First-principles data

[HSE06@PBE] Zn2MgS2Se (space group P3m1, #156), neutral Se-on-Mg antisite, under +1.5% of biaxial strain in the (0001) plane (on the ordered crystal's own axes), 24-atom cell: theoretical widest band gap in the vicinity of the Fermi level = 1.835 eV, theoretical highest occupied to lowest unoccupied eigenvalue gap = 1.835 eV
[DFT (LDA)] AlGa2As2Sb (space group Cm, #8): theoretical lowest direct band-gap energy E_dir = 0.209 eV
[DFT-PBE] Ta2LaCeS2 (space group P4mm, #99), substitutional Sc on the Ce site, 1 in 4: unit-cell edge length a = 3.882 Å, cell parameter along the c axis = 9.415 Å, average distance from the dopant site to its 5 nearest neighbors = 2.729 Å, per-atom volume change ΔV/V0 = -1.742 %
[DFT-PBE] Si3C2Ge (space group P2_1, #4), substitutional N on the C site (site 1 of 2), 1 in 8: substitution energy = 0.23 eV
[rev-vdW-DF2] ZrHfC2(110) (space group P4/mmm, #123), 9.2 Å film: work function = 4.19 eV
[DFT (LDA)] MoWO6 (space group Pmn2_1, #31), two-dimensional crystal, 1 layer (remark: doubtful): VBM depth below vacuum = 8.71 eV
[PW91] C40 NbSi2 (space group P6222), (0001) surface, 6.6 Å film: average DOS within approximately ±0.2 eV of the Fermi level = 0.900 states/eV per atom
[SCAN] rock-salt RbBr(001) (space group Fm-3m, #225), 17.0 Å film: theoretical lowest direct band-gap energy E_dir = 4.935 eV; vs expt.: bulk RbBr (Fm-3m): optical gap 6.6 eV (lowest absorption peak)
[DFT-PBEsol] Bi2Sb2Se3Te3 (space group P-1, #2), substitutional P on the Se site (3-fold site), 1 in 9: substitution energy = 1.22 eV
[DFT-PBEsol] bcc Fe, neutral lattice vacancy, 32-atom cell (remark: doubtful): net spin magnetisation per cell = 65.55 Bohr magnetons
[LAK] HfZrGe2O8 (space group I-4m2), Sb substituting for Ge (site 1 of 2), 1 in 6 (remark: doubtful): net spin magnetisation per cell = 1 Bohr magnetons
[DFT (LDA)] Ga5As2Sb3 (space group R3m, #160), substitutional Ge on the Ga site (site 4 of 5), 20% Ge: average DOS within approximately ±0.4 eV of the Fermi level = 0.262 states/eV per atom